GGA-PBE gives TiMoN$_2$ [P$\bar{6}$m2] (remark: doubtful: it includes the strain energy of another functional's geometry) an energy of formation of -0.93 eV per atom.
rSCAN gives a two-dimensional crystal of WTe$_2$ (remark: without LO-TO splitting) a top optical phonon of 246 cm⁻¹.
GGA-PBE predicts that Hf$_2$WPtSi$_4$ [Pm] has an energy of formation of -0.46 eV per atom.
GGA-PBE gives Mg$_3$ZnO$_4$ [P4/mmm] (uniaxial [001] strain of -2.4%) a mean transverse strain of 0.742 %.
PET-OMAD-S (machine-learned potential) predicts that Si$_5$Ge$_7$P$_{16}$ [P1] has a shear modulus (Hill average) of 28.32 GPa, a Young's modulus (Hill average) of 71.49 GPa, a Poisson's ratio (Hill average) of 0.262, a longitudinal speed of sound in a polycrystal of 5.087 km/s, a transverse speed of sound in a polycrystal of 2.888 km/s and an elastic Debye temperature of 352.2 K.
Stillinger-Weber (force field) predicts that Zn5S3SeTe [Imm2] (-0.5% biaxial strain in the (001) plane) has an energy relative to the unstrained cell of 0.431 meV/atom and a mean in-plane stress, positive in tension of -0.630 GPa.
GGA-PBEsol predicts that WNi [P4/mmm] has a volume of 13.0 Å³ per atom.
GGA-PBE predicts that ScNi$_5$ [P6/mmm] has a net moment of 0.25 μB per atom.
r²SCAN predicts that MnTe [R-3m] has a largest spin moment on one atom of 4.407 μB. As measured, MnTe (NiAs type, P63/mmc) has an ordered moment of 5 μB (for Mn).
GGA-PBE predicts that Cs4SnWCl12 [P4/mmm] has a volume of 33.5 Å³ per atom.
r²SCAN gives Ti$_2$NbMoC$_4$ [P2/m] (at the lattice parameters of Ti$_2$HfMoC$_4$) a density of states within about 0.2 eV of the Fermi level of 0.375 states/eV per atom.
GGA-PBE gives YTaO4 [P-4m2] (at 4.5 GPa) a calculated smallest direct gap of 2.892 eV. In the lab, YTaO4 (C2/c) at ambient pressure shows a band gap of 5.0 eV (transmittance).
GGA-PBE predicts that Pt$_4$GeSi$_3$ [Pm] has an energy of formation of -0.61 eV per atom.
GGA-PBEsol predicts that InGa$_3$Al$_3$N$_7$ [Cm] has a volume of 11.5 Å³ per atom.
SevenNet-0 (machine-learned potential) predicts that La$_3$YO$_6$ [Pm] has a volume of 16.0 Å³ per atom.
PET-OMat-S (machine-learned potential) gives Pd$_2$Co$_3$ [R$\bar{3}$m] (biaxially strained by +1.6% in the (001) plane) an energy relative to the unstrained cell of 7.313 meV/atom and a mean in-plane stress, positive in tension of 5.465 GPa.
GGA-PBEsol predicts that Ag$_2$CuAl [I$\bar{4}$m2] has a calculated band gap of 0.00 eV.
WC gives GaAlAs$_2$ [P4/mmm] an energy of formation of -0.15 eV per atom.
PET-OMAD-S (machine-learned potential) gives Ta5C6 [P63/mcm] a volume of 11.6 Å³ per atom.
GGA-PBEsol predicts that CdMg4Se5 [I-4m2] has a volume of 26.6 Å³ per atom.
HSE predicts that chalcopyrite LiAlTe$_2$ has a calculated smallest direct gap of 3.183 eV.
SevenNet-0 (machine-learned potential) predicts that Sr$_2$FeTaO$_6$ [P4/mmm] has a shear modulus (Hill average) of 82.59 GPa, a Young's modulus (Hill average) of 208.8 GPa, an elastic constant C11 of 313.9 GPa, an elastic constant C12 of 87.71 GPa, an elastic constant C13 of 80.90 GPa and an elastic constant C33 of 218.8 GPa.
r²SCAN predicts that TaSiCSn [Cm] (at 0.5 GPa) has a density of states within about 0.4 eV of the Fermi level of 0.309 states/eV per atom.
LDA predicts that InGaNSb [Pmc2$_1$] (uniaxial [001] strain of +1%) has a density of states within about 0.2 eV of the Fermi level of 0.125 states/eV per atom, an energy relative to the unstrained cell of 0.816 meV/atom and a uniaxial stress, positive in tension of 1.253 GPa.